Computed values

Compound & Space group & Case & lab value & Functional & Result \\
\hline
FeCaCO$_{4}$ & Cccm, #66 & - & - & PBE+U & magnetic moment per atom 0.00 Bohr magnetons per atom \\
AlNi & R$\bar{3}$m, #166 & +1.5% equibiaxial strain in (0001) & unstrained AlNi (Pm-3m): volume = 11.96 Å³/atom (diffraction) & MEAM (force field) & volume 13.0 Å3/atom \\